Computed values

Within PET-MAD-S 1.6 (machine-learned potential), Tl₃GeF₇ (P4/mbm) (+1.6% biaxial strain in the (001) plane) is found to have a volume of 17 Å³/atom.
Within SevenNet-l3i5 (machine-learned potential), ZnSiO₃ (R32) (+2% biaxial strain in the (0001) plane, other dimensions held) is found to have a ΔE vs. the undeformed cell of 11.18 meV per atom and an average of the two in-plane principal stresses (tension taken as positive) of 9.349 GPa.
Within PET-OMat-S (machine-learned potential), ZrVCo₄Si₄ (C2/m) is found to have a G_VRH of 82.01 GPa, a Young's modulus (Voigt–Reuss–Hill average) of 213.4 GPa, a Poisson's ratio (Hill) of 0.301, a longitudinal wave velocity of the polycrystalline aggregate of 6.791 km s⁻¹, an aggregate shear-wave velocity VS of 3.623 km s⁻¹ and a Debye temperature ΘD from the average sound velocity of 512.1 K.
CrSe (P6₃/mmc) was studied in HSE06 (remark: not the ground state), where its calculated band gap Eg equals 0.0 eV.
IrAgCdSn (P21) was studied in PET-OMAD-S (machine-learned potential), where its volume equals 18 Å³/atom.
Within PW91, CuMgPCl (Pmm2) (+1.5% uniaxial strain along [100]) is found to have a volume of 23 Å³/atom.
Within PET-OMat-S (machine-learned potential), ZrN (P63/mmc) (+0.75% biaxial strain in the (10-10) plane) (remark: without LO-TO splitting) is found to have a top zone-centre optical mode of 606 cm^-1.
ordered Mg₀.₂Zn₀.₈Se₀.₆Te₀.₄ (R3m) (on the lattice of MgCd4Se3Te2) was studied in PBE+D4, where its calculated band gap Eg equals 0.3 eV.
Within PBEsol0, ordered Ge₀.₃Si₀.₇ (Imm2) is found to have a calculated minimum direct band gap of 1.578 eV.
Within PBEsol, HgAg₂SiO₄ (Pc) (-0.8% uniaxial strain along [010]) is found to have a ΔE vs. the undeformed cell of 0.191 meV per atom and a stress along the uniaxial loading direction (positive for tension) of -0.451 GPa.
ordered Ga₀.₇₅Al₀.₂₅P₀.₇₅Sb₀.₂₅ (Pmm2) (on the lattice of Ga3AlAs3Sb) was studied in HSEsol, where its calculated band gap Eg equals 1.1 eV.
AuGe₂ (Fm-3m) was studied in PET-MAD-S 1.6 (machine-learned potential), where its compression modulus equals 98 GPa.
A sheet of MoSSe was studied in PBEsol, where its calculated minimum direct band gap equals 1.617 eV.
Within r²SCAN, HfAl₄C₄ (P-3m1) is found to have a DOS within ~0.4 eV of EF of 0.096 states/eV per atom.
KBiHf2O6 (Amm2) was studied in PBEsol, where its mh* (harmonic average over directions) equals 1.730 m0.
NaNiO2 (P21/c) (+3% biaxial strain in the (001) plane) was studied in PET-OMat-S (machine-learned potential), where its ΔE vs. the undeformed cell equals 11.03 meV per atom and its average of the two in-plane principal stresses (tension taken as positive) equals 5.476 GPa.
As measured, SnCdO3 (Pnma) has a band gap of 3.0 eV (powder). Within TPSS, SnCdO₃ (C2/m) is found to have a calculated band gap Eg of 0.9 eV.
Within rev-vdW-DF2, MoSeTe (Pm) (+1.6% biaxial strain in the (001) plane, other dimensions held) is found to have an average nearest-neighbor distance ⟨dNN⟩ of 2.616 Å, a d_min(Se–first shell) of 2.549 Å and a maximum first-shell bond length around selenium of 2.582 Å.
AlCuAg₂ (P4/mmm) (at 8 GPa) was studied in PBEsol (remark: without LO-TO splitting), where its top zone-centre optical mode equals 289 cm^-1.
MnIn₃F₆ (P4/mnc) was studied in PBE+U, where its formation energy from the elements equals -2.3 eV atom⁻¹.
In experiments on unstrained Zr2Cu (I4/mmm), the volume is 19.33 Å³/atom (diffraction). Zr₂Cu (C2/m) (-2.4% biaxial strain in the (010) plane) was studied in PET-OMAD-S (machine-learned potential), where its volume equals 18 Å³/atom.
Within PET-MAD-S 1.6 (machine-learned potential), GaIn₂As₂Sb (I4mm) (remark: without LO-TO splitting) is found to have a top zone-centre optical mode of 178 cm^-1.
Within PBE, Sr2TeO5 (C2/c) (remark: doubtful) is found to have a mh* (harmonic average over directions) of 4.236 m0.
WMoO6 (Cmmm) (at 10 GPa) was studied in r²SCAN, where its volume equals 14 Å³/atom.